Computed values

Au2Sn3 (R-3c, #167); HSEsol+SOC; calculated bandgap: 0.00 eV
CaGaBSnO6 (R3); AK13; calculated bandgap: 4.14 eV
HfZrPt2Pd4 (P4/mmm); r2SCAN-L; calculated bandgap: 0.00 eV
Fe3RhCo2 (P4/mmm); HISS; calculated bandgap: 0.00 eV
La2AgP2O (C2/m, #12), (110) slab, film 8.0 angstroms in thickness; HISS+SOC; calculated bandgap: 1.42 eV
YScIr (Pnma, #62); HSEsol; calculated bandgap: 0.00 eV
W4ReS9Te (Cm); r2SCAN+D3(BJ); calculated bandgap: 0.00 eV
CrFe2Pd8 (C2/m, #12); HISS (remark: not the ground state); calculated bandgap: 0.00 eV
V3W2Mo3 (Immm, #71), (100) slab, film 4.6 angstroms in thickness; r2SCAN meta-GGA; calculated bandgap: 0.00 eV
V5MnRu6 (Cmmm); HSE06 hybrid DFT (remark: not the ground state); calculated bandgap: 0.00 eV
Zn2In4SeS7 (Pm); r2SCANh; calculated bandgap: 1.21 eV
ScTa4Fe5 (P4/mmm), (110) surface, 8.6 Å film; HSE06 hybrid DFT; calculated bandgap: 0.00 eV
Y2CuAs2, (11-20) film, about 8 Å thick (on the ordered crystal's own axes); HSE06 hybrid DFT; calculated bandgap: 0.00 eV
Sc3As2S, (10-10) surface slab, ≈10-Å-thick layer, film plane {211} in the underlying cubic frame, outermost Sc exchanged for In; r2SCAN meta-GGA; calculated bandgap: 0.00 eV
KAg2VO4 (I-42m, #121), (100) slab, film 11.6 angstroms in thickness; HISS; calculated bandgap: 3.36 eV
ordered Pb3Sn2S3Te1.5Se0.5 (Cm, #8); HSE06 hybrid DFT; calculated bandgap: 0.39 eV
YHf2N3 (P-3m1, #164), (11-20) slab, film 9.7 angstroms in thickness; HSE06 hybrid DFT; calculated bandgap: 0.00 eV
tellurium trioxide (C2/m, #12), 2D form, N = 2 layers; HSE06+D3; calculated bandgap: 4.37 eV; vs experiment: bulk TeO3 (VF3-type rhombohedral (phase I, beta-TeO3), R-3c): band gap 3.25 eV (powder)
Rh2O3 (Pbcn), (100) surface, 7.2 Å film; DFT (PBEsol); calculated bandgap: 0.29 eV; vs experiment: bulk Rh2O3 (I, R-3c): band gap 1.4 eV
MnBiS2Br (C2/m), (100) surface, 6.2 Å film; DFT-LDA (remark: not the ground state); calculated bandgap: 0.00 eV
BaAg2Ge2 (I4/mmm, #139), (100) slab, film 6.8 angstroms in thickness; HSE06 hybrid DFT; calculated bandgap: 0.00 eV
NiSiP2 (P3m1), (11-20) surface, 8.6 Å film; HSE06 hybrid DFT; calculated bandgap: 0.00 eV
ordered Mg0.4Zn0.6S0.8Se0.2 (Cm, #8), (010) slab, film 3.9 angstroms in thickness; HISS+SOC; calculated bandgap: 4.55 eV
Ag3Al (C2/c, #15), (001) slab, film 7.0 angstroms in thickness; HSEsol; calculated bandgap: 0.00 eV